Simulation summary

Crystal & Symmetry & System & Method & Remark & Result & experimental value \\
\hline
GaPtZr & P6$_3$/mmc & +1.5% strain along the [11-20] axis, no transverse cell relaxation & LDA & - & mean density of states in a window of roughly ±0.2 eV centred on E$_F$ 0.515 states/eV per atom; E$_{strain}$ 3.608 meV atom⁻¹; σ$_{uniaxial}$ (tensile > 0) 4.663 GPa & - \\
Na2MgSiS4 & I-42m & - & PBEsol & without LO-TO splitting & highest phonon wavenumber at q = 0 (without LO–TO splitting) 508 1/cm & - \\
orthorhombic tungsten trioxide & Pbcn & P = 6 GPa & r²SCAN+rVV10+SOC & - & volume 12.2 Å^3/atom & WO3 (P21/c) at ambient pressure: volume = 13.22 Å³/atom (diffraction) \\
AuScS2 & R-3m & - & SG4 & - & elastic constant C$_{13}$ 65.35 GPa; elastic constant C$_{33}$ 267.9 GPa; elastic constant C$_{44}$ 4.99 GPa; VRH Poisson's ratio 0.393 & - \\
CuAl3P2Se2 & P-4m2 & +2% biaxial strain in the (001) plane & r²SCAN+D3(BJ)-ATM & - & lowest zone-center optical phonon frequency (negative if imaginary) 64.95 1/cm & - \\
GaSc$_3$LuN$_5$ & R3m & - & PET-OMat-S (machine-learned potential) & - & lowest zone-center optical phonon frequency (negative if imaginary) 74.17 1/cm; mean phonon thermal conductivity κ$_{ph}$ at a temperature of 300 K 5.505 W m-1 K-1; lattice contribution to the thermal conductivity normal to the c axis at room temperature 6.764 W m-1 K-1; κ$_L$,c(300 K) 2.987 W m-1 K-1; directionally averaged lattice thermal conductivity at room temperature without isotope scattering 5.516 W m-1 K-1 & - \\
N$_2$H$_8$AtCl & F-43m & - & MS1 & - & volume 12.4 Å^3/atom & - \\
Mg2Cd2HgTe5 & R3m & at 3 GPa & DD-RSH-CAM+SOC & - & computed lowest direct bandgap 1.549 eV & - \\
GaB3As3Bi & P3m1 & - & PBEsol & - & K$_0$ 97 GPa & - \\
AgY$_2$Li & P4/mmm & - & r²SCAN+SOC & - & volume 24.8 Å^3/atom & - \\
AlInAsSb & Pmm2 & (100) in-plane biaxial strain of -3.6%, no out-of-plane cell relaxation & HSE06 & - & computed lowest direct bandgap 1.176 eV & - \\
InGa3AsBi3 & Amm2 & +1% biaxial strain in the (001) plane & r²SCAN & - & computed energy band gap 0.00 eV & - \\
Al$_4$Cu$_2$NiPt & Pmmm & - & PBEsol & - & ΔE$_f$ -0.52 eV per atom & - \\
lead(IV) sulfide (PbS$_2$) & I4/mcm & - & r²SCAN+SOC & doubtful: the gap is so narrow that the bands may be crossed or inverted & computed lowest direct bandgap 0.813 eV & - \\
RhMnTiGe & F-43m & - & LDA & - & lowest zone-center optical phonon frequency (negative if imaginary) 221.3 1/cm & - \\
Ir$_4$ErSr & F-43m & - & HISS & - & volume 18.0 Å^3/atom & - \\
Ca3CdF8 & Pm-3m & - & r²SCAN & - & volumetric mass density 3.994 g/cm3; mean NN distance 2.348 Å; lattice parameter a 5.428 Å; average bond length from Ca to its 8 closest atoms 2.351 Å; average bond length from Cd to its 8 closest atoms 2.347 Å & - \\
Al$_3$Ga$_3$InAs$_7$ & R3m & - & r²SCAN & - & lowest zone-center optical phonon frequency (negative if imaginary) 34.49 1/cm; mean phonon thermal conductivity κ$_{ph}$ at a temperature of 300 K 21.75 W m-1 K-1; lattice contribution to the thermal conductivity normal to the c axis at room temperature 26.61 W m-1 K-1; κ$_L$,c(300 K) 12.03 W m-1 K-1; directionally averaged lattice thermal conductivity at room temperature without isotope scattering 22.00 W m-1 K-1 & - \\
Al$_2$GaP$_3$ & P3m1 & +3% uniaxial deformation along [0001] & LDA & - & E$_{strain}$ 8.514 meV atom⁻¹; σ$_{uniaxial}$ (tensile > 0) 4.558 GPa & - \\
BiVO$_5$ & C2/c & (001) in-plane biaxial strain of +1.5% & HSE06 & - & computed energy band gap 2.15 eV & - \\
ordered Hf$_{0.5}$Zr$_{1.5}$P & I4mm & - & PBEsol & - & ΔE$_f$ -1.07 eV per atom & - \\
ZrHfNiSi3 & Amm2 & - & PET-OMat-S (machine-learned potential) & - & ΔE$_f$ -0.52 eV per atom & - \\
SnCdO$_2$ & I-42d & - & r²SCAN+rVV10 & - & ΔE$_f$ -1.03 eV per atom & - \\
Cu$_3$AsS$_4$ & P-43m & P = 0.5 GPa & SevenNet-0 (machine-learned potential) & - & lowest zone-center optical phonon frequency (negative if imaginary) 52.95 1/cm & - \\